Computed values

Compound, Symmetry, Case, Theory, Remark, Calculated band gap [eV], expt.
Sr₃Y(BO₃)₃, "R3̄, no. 148", -, hybrid DFT (HSE06), -, 6.44, -
CaB2C6, Amm2, -, hybrid DFT (HSE06), -, 0.94, -
AgCuZnSnTe4, I-4, -, hybrid DFT (HSE06), -, 0.50, -
Ag2ZnSiSe4, Pc, -, hybrid DFT (HSE06), -, 2.12, -
In₄GeSb₂Te, "I4̄2m, no. 121", -, r2SCAN+rVV10, -, 0.14, -
Sr₃CdO₄, "Pm3̄m, no. 221", -, r2SCAN+rVV10, -, 1.15, -
Cu₂Au, "Cmcm, no. 63", -, DFT (r2SCAN), -, 0.00, -
Sn₄(C₂O₄)(PO₄)₂, "P2₁/c, no. 14", -, hybrid DFT (HSE06), -, 3.29, -
Ge2P2S6, Pc, -, G0W0 with spin-orbit coupling, -, 3.27, -
Ga18O19(AsO4)5(NO3), P1, -, HSEsol, -, 4.19, -
BiInSe₃, "Cmc2₁, no. 36", -, hybrid DFT (HSE06), -, 1.30, "BiInSe3 (alloy, R-3m): band gap = 0.85 eV (film, optical)"
SrAg2SiS4, I222, -, DD-RSH-CAM with spin-orbit coupling, -, 2.26, "SrAg2SiS4 (tetragonal, I-42m): band gap = 2.08 eV"
Pb₂IBrF₂, "P4/nmm, no. 129", -, G0W0 with spin-orbit coupling, -, 3.20, -
Hg2GeSiP4, I-4, -, hybrid DFT (HSE06), -, 1.50, -
Hg₂Cd₂ZnTe₅, "I4̄m2, no. 119", -, G0W0 with spin-orbit coupling, -, 0.65, -
Pb3TiO5, P21, -, HSEsol, -, 3.44, -
Pt3P2S8, P-3m1, -, hybrid DFT (HSE06), -, 3.19, -
TlPrTe₄, "P4/nbm, no. 125", -, r2SCANh, 4f levels left out, 0.81, -
Cd₂SiS₄, "I4̄, no. 82", -, hybrid DFT (HSE06), -, 3.16, -
Li₂Cd₃Cl₈, "C2/m, no. 12", -, r2SCAN+rVV10, -, 4.14, -
PaScTc2, Fm-3m, -, r2SCAN+rVV10, -, 0.00, -
Mg₁₆NiC₂₄, "C2, no. 5", NM calculation, DFT (r2SCAN), -, 1.41, -
In2GeTe, I-42d, -, hybrid DFT (HSE06), -, 0.40, -
X2-Sc₂SiO₅, -, -, DD-r2SCANH, -, 7.81, -